Calculated properties

1. Ba₄Cd₂As₃P [Cm]: r2SCAN meta-GGA enthalpy of mixing ΔH_mix from the Ibam end members Ba₂CdAs₂ and Ba₂CdP₂ 1.268 meV/atom
2. Pb5SSe2Te2 [Immm]: HSE06 hybrid DFT ΔE_f -0.5 eV per atom
3. WTiO₄ [P2₁], (001) surface, film thickness 10.1 Å: r2SCAN+rVV10 valence band maximum below the vacuum level 6.2 eV
4. Co2Al3Si [Fd-3m], neutral C interstitial, 24-atom cell: r2SCAN meta-GGA DOS near E_F (about ±0.4 eV) 0.439 states/eV per atom
5. AgAlSiSe₄ [I4̄]: DFT-LDA hole effective mass (harmonic mean over directions) 0.854 m₀
6. Pt₅NiGeSi₂ [Cm]: optB86b-vdW DOS near E_F (about ±0.4 eV) 0.289 states/eV per atom
7. ScTi₂InC [P4/mmm], neutral carbon self-interstitial, 30-site supercell, all Δμ = 0 relative to the elemental phases: r2SCAN meta-GGA E_f -0.6 eV
8. HfTaFe₄ [P3̄m1], neutral vacant iron site (site 2 of 3), supercell size: 36 atoms: r2SCAN meta-GGA DOS near E_F (about ±0.4 eV) 0.677 states/eV per atom, DOS spin polarization near E_F 12.41 %, total spin moment per cell 43.77 Bohr magnetons, highest spin moment of any atom 2.678 Bohr magnetons
9. Au4Ag5 [I4/mmm], (110) surface, 12.2 Å film: DFT (PBEsol) surface energy per unit area 1.1 J m⁻²
10. CaIr₄Zn₈ [I4/mmm], neutral vacant zinc site (next to 4 Ir and 6 Zn), 26-site supercell, all Δμ = 0 relative to the elemental phases: PET-OMAD-S (machine-learned potential) E_f 1.9 eV
11. RbKCdO2 [I4mm]: HSE06 hybrid DFT average volume per atom 24 Å³/atom
12. In₂Al₄N₅As [P3m1], zinc substituting for indium (site 1 of 2), substituted fraction x = 1/6: HSE06 hybrid DFT calculated HOMO-LUMO gap 0.000 eV
13. IrCo₂Ni [P6̄m2]: PET-OMat-S (machine-learned potential) G_Hill 104.3 GPa, Young's modulus (Voigt–Reuss–Hill average) 267.1 GPa, stiffness matrix element C11 372.8 GPa, stiffness matrix element C12 143.0 GPa, stiffness matrix element C13 111.8 GPa, stiffness matrix element C33 353.5 GPa
14. Ba₃NiO₄ [R3̄c], tin substituting for nickel, substituted fraction x = 1/4: r2SCAN+rVV10 total spin moment per cell 6 Bohr magnetons, highest spin moment of any atom 1.400 Bohr magnetons
15. NaCl-type CsF: DFT (PBEsol) average volume per atom 26 Å³/atom; vs measured: volume = 27.11 Å³/atom (diffraction)
16. CsKC₂ [Pnma], (010) surface, film thickness 11.7 Å: r2SCAN meta-GGA valence band maximum below the vacuum level 3.6 eV
17. Pb₃Zn₂S₂Te₃ [Cm]: PBE0 calculated largest spacing between adjacent energy levels near the Fermi level 2.069 eV, calculated HOMO-LUMO gap 2.069 eV
18. Fe₄Ni₅, film with its surfaces parallel to the (100) planes, thickness ≈ 11 Å, indexed as {110} in the underlying cubic cell, Ru substituted for the outermost Fe: HISS DOS near E_F (about ±0.2 eV) 0.229 states/eV per atom, DOS spin polarization near E_F -1.83 %, highest spin moment of any atom 3.414 Bohr magnetons
19. BeZnTeS [Cm]: r2SCAN meta-GGA G_Hill 38.14 GPa, Young's modulus (Voigt–Reuss–Hill average) 96.34 GPa, maximum phonon frequency at Γ (simulation cell) 512.3 cm⁻¹, enthalpy of mixing ΔH_mix from the R3m end members BeZnTe₂ and BeZnS₂ 67.22 meV/atom, Poisson's ratio (Voigt–Reuss–Hill average) 0.263, longitudinal sound speed in the polycrystalline material 5.053 km/s
20. ZrMo₃S₇Cl [P1], middle dopant–dopant configuration: r2SCAN-L (remark: doubtful: it includes the strain energy of another functional's geometry) pairwise interaction energy ΔE_int (positive = repulsive) 0.426 eV
21. Hg3Cd3Se2Te4 [Pmm2]: DFT (PBEsol) average volume per atom 32 Å³/atom
22. Rh7Ni2 [P-31m], Fe substituting for Ni, 1 in 6: r2SCAN meta-GGA substitution energy -0.5 eV
23. MoCo3Al2 [P4/mmm], (101) surface, 13.1 Å film: DFT-LDA WF 4.4 eV
24. Tl₂HgSe₂ [Pbam]: HSE06 hybrid DFT calculated electronic band gap 1.6 eV